| Formula | Space group | System | Method | E_vac − E_VBM [eV] | expt. |
|---|---|---|---|---|---|
| PbSnSTe (112̄0) surface | R3m | film 4.4 angstroms in thickness | DFT-LDA | 4.90 | - |
| ordered Mo₀.₅W₀.₅Se₂ | - | two-dimensional structure | WC | 5.38 | - |
| ordered Ge₀.₁₂₅Si₀.₈₇₅ (010) surface | Cmm2 | slab thickness 9.5 Å, H-passivated | DFT-LDA | 4.72 | - |
| ordered Rb₀.₅K₀.₅Cl (110) surface | P4/mmm | film 9.4 angstroms in thickness | HSEsol | 7.07 | - |
| alpha-ZrNI | Pmmn | sheet, 2 layers | PBE0@PBE | 6.79 | - |
| chalcopyrite silver gallium diselenide (110) surface | - | film 8.4 angstroms in thickness | SCAN | 5.89 | - |
| double perovskite BYNO (110) surface | - | film 12.0 angstroms in thickness | r2SCAN+rVV10 | 5.44 | - |
| AlGa₂PAs₂ (100) surface | Imm2 | film 6.0 angstroms in thickness | DFT (PBE) | 5.23 | - |
| CsGaS2-mC16 | C2/c | (001) surface, 11.1 Å film | HSE06 hybrid DFT | 5.94 | - |
| α-LiAlO2 | R-3m | (11-20) surface, 8.5 Å film | DFT (PBEsol) | 5.93 | - |
| SrSnS3 | Pnma | (010) surface, 7.7 Å film | DFT (PBEsol) | 5.50 | - |
| rutile-type calcium bromide (001) surface | - | film 11.0 angstroms in thickness | DFT (PBE) | 6.38 | - |
| RbInTe₂ | - | slab model of the (101) surface, ~8 Å thick, outermost Rb replaced by K | HSEsol | 5.32 | - |
| SrBiS₂F | P4/nmm | two-dimensional structure, layer number N = 1 | r2SCAN+D3(BJ) | 5.28 | - |
| GaAl₂PAs₂ (010) surface | Imm2 | film 6.0 angstroms in thickness | DFT (PBE) | 5.35 | - |
| alpha-germanium monoselenide | - | two-dimensional structure, layer number N = 1 | DFT-LDA | 4.97 | GeSe (orthorhombic (GeS-type, Pnma)): ionisation energy = 5.47 eV (photoemission) |
| wurtzite InP | P63mc | (10-10) surface, 14.6 Å film | r2SCAN+rVV10 | 5.40 | InP (F-43m): ionisation energy = 5.7 eV (photoemission threshold) |
| Ba₂CdAs₂ (100) surface | Cmc2₁ | film 4.6 angstroms in thickness | DFT (PBEsol) | 2.60 | - |
| ordered In₀.₇₅Ga₀.₂₅N (010) surface | Cm | film 3.5 angstroms in thickness | PBEsol+D3(BJ) | 5.41 | - |
| alpha-bismuth triselenide | - | two-dimensional structure, 2 monolayers | DFT-LDA | 5.76 | - |
| ordered PbS₀.₆Se₀.₄ (112̄0) surface | R3̄m | film 8.5 angstroms in thickness | DFT (PBE) | 4.62 | - |
| Sc₂InN₃ (110) surface | I4/mmm | film 9.2 angstroms in thickness | DFT (PBE) | 4.07 | - |
| ordered In₀.₅Ga₀.₅Sb (112̄0) surface | P3m1 | film 8.9 angstroms in thickness | AM05 | 4.62 | - |
| ordered GeS₀.₅Se₀.₅ | - | two-dimensional structure | rev-vdW-DF2 | 4.56 | - |